| compound | symmetry | system | theory | remark | average volume per atom [A^3/atom] | experiment |
|---|---|---|---|---|---|---|
| NbTaMgO6 | P-42_1m | -1.6% uniaxial strain along [001] | MACE-MPA-0 (machine-learned potential) | - | 11.8 | - |
| ordered Ga0.5Sc0.5N | P3m1 | - | PET-OMAD-S (machine-learned potential) | - | 12.8 | - |
| AlInN2 | Cm | -0.75% biaxial strain in the (001) plane | PET-MAD-S 1.6 (machine-learned potential) | - | 12.7 | - |
| Hf4ZrN5 | I4/mmm | -1% biaxial strain in the (001) plane | PBEsol | - | 11.3 | - |
| MnCuF4 | Cmmm | - | PBEsol | - | 11.8 | - |
| Ni2InBi | P4mm | at 4 GPa | r2SCAN | - | 17.1 | - |
| tantalum | Im-3m | +1% biaxial strain in the (001) plane | EAM (force field) | - | 18.2 | unstrained Ta (Im-3m): volume 18.01 Å³/atom (diffraction) |
| ZnCuCdTe3 | Imm2 | - | PET-MAD-S 1.6 (machine-learned potential) | - | 29.3 | - |
| rutile germanium dioxide | P4_2/mnm | - | PBEsol | - | 9.5 | volume 9.21 Å³/atom (diffraction) |
| Ti3Cu2Al | Pmmn | +1.6% uniaxial strain along [010] | r2SCAN | - | 15.0 | - |
| KRbFBr | Pmmm | - | LDA | - | 24.7 | - |
| ordered ZnS0.8Se0.2 | R3m | - | PBEsol | - | 19.8 | - |
| B2NP | P3m1 | - | r2SCAN | - | 8.8 | - |
| BNbC2 | P3m1 | - | r2SCAN | - | 10.3 | - |
| ZrHf2SSe5 | P3m1 | - | LDA | - | 23.0 | - |
| Ni4TiPbO8 | F-43m | - | PBEsol | not the ground state | 10.8 | - |